First-principles data

[PBEsol] Ti2TaNbC4 (space group P4mm), (110) surface, 11.0 Å film: work function = 3.8 eV
[r2SCAN] CoMn2O6, neutral antisite Co on the Mn sublattice (Co_Mn) in a sheet, 27-atom cell (remark: not the ground state): largest spin moment on one atom = 2.700 μB
[PBEsol] AlGaIn3Sb5 (space group #44) (remark: without LO-TO splitting): highest zone-center phonon frequency = 307 cm-1
[r2SCAN] Sn3Cu2Ag2Pd5 (space group #44): volume = 16 Å³/atom
[rSCAN] Pd4Zr3P2As2 (space group #121) (remark: doubtful: it includes the strain energy of another functional's geometry): formation energy = -0.8 eV/atom
[HSE06] CoBa2Ge2O7 (space group #113): computed widest gap near the Fermi level = 3.515 eV, computed gap between filled and empty levels = 3.515 eV, largest spin moment on one atom = 2.614 μB; vs experiment: ordered moment 2.7 μB (melilite type, orthorhombic Cmm2 description, single crystal, for Co, 4 K, spherical neutron polarimetry)
[LDA] AgIr2LiO6 (space group #146), neutral antisite Ag on the Li sublattice (Ag_Li), 40-atom cell, from the pure elements (remark: doubtful: it includes the strain energy of another functional's geometry): formation energy = 3.7 eV
[PET-MAD-S 1.6 (machine-learned potential)] GaRuMg (space group #38): shear modulus (Hill average) = 70.14 GPa, Young's modulus (Hill average) = 176.4 GPa, Poisson's ratio (Hill average) = 0.257, longitudinal speed of sound in a polycrystal = 5.413 km/s, transverse speed of sound in a polycrystal = 3.095 km/s, elastic Debye temperature = 417.5 K